DFT results

compound  symmetry  case  method  theoretical smallest direct gap [eV]  experiment
VPO$_{5}$  C2/c  -  HSE03  2.135  -
Ga$_{3}$InSe$_{3}$S  P3m1  +0.8% isotropic strain within the (0001) plane  optB86b-vdW  0.533  -
TaGaPb$_{2}$N$_{4}$  P4mm  under 6 GPa pressure  PBEsol  0.791  -
CsBe2BO3F2  R32  -  PBEsol  6.087  optical gap = 8.23 eV (UV absorption edge)
ZnMgSe$_{2}$  P6$_{3}$mc  +2.4% isotropic strain within the (0001) plane  HSE06@PBE  2.191  -
AlB$_{3}$N$_{4}$  Imm2  -  r2SCAN+D3(BJ)  3.359  -
HgAlGaS4  P2  -  PBEsol  1.866  -
tetragonal KCuTiN2  P-4m2  under biaxial strain of -0.5% in the (001) plane  PBE0  3.228  -
HfZrN2I2  -  sheet  PBE0@PBE  3.756  -
Zn$_{2}$TeS  P-4m2  -  HSE06  1.958  -
Mg$_{5}$S$_{3}$SeTe  Imm2  -  PBEsol  1.951  -
In2SeS  R3m  -  PBE+D3(BJ)  0.568  -
HfTiO4  Pmmm  -  r2SCANh  3.138  -
cubic perovskite TiCaO$_{3}$  -  +1% isotropic strain within the (001) plane  GW (G0W0@PBE)  3.715  unstrained TiCaO3 (orthorhombic perovskite, Pnma): smallest direct gap = 3.5 eV (Gamma-Gamma, approximate)
Al$_{2}$PAs  R3m  -3.6% isotropic strain within the (11-20) plane  GW (G0W0@PBE)  2.560  -
YNaF$_{4}$  R-3m  -  GW (G0W0@PBE)  10.57  -
CaSeO$_{4}$  Cmcm  -  LDA  4.250  -
Cd2SSe  P3m1  -  LAK  1.616  -
SnHf2O6  C222  -  HSE06@PBE  5.399  -
HfSi$_{3}$C$_{4}$  P3m1  -  PBE  0.946  -
SnHfO$_{4}$  P-3m1  +2% equibiaxial strain in (0001), other strain components zero  HSE06@PBE  3.414  -
Ge2Si3  Cm  at 3 GPa  PBEsol  0.729  -
cubic ZrBaO$_{3}$  -  +1% isotropic strain within the (111) plane  HSE06@PBE  5.098  unstrained ZrBaO3 (cubic perovskite, Pm-3m): smallest direct gap = 5.3 eV (Γ-Γ)
Hf$_{3}$S$_{5}$Se  -  freestanding sheet, in-plane ε$_{xx}$ = ε$_{yy}$ = +0.75%  HSE06  2.619  -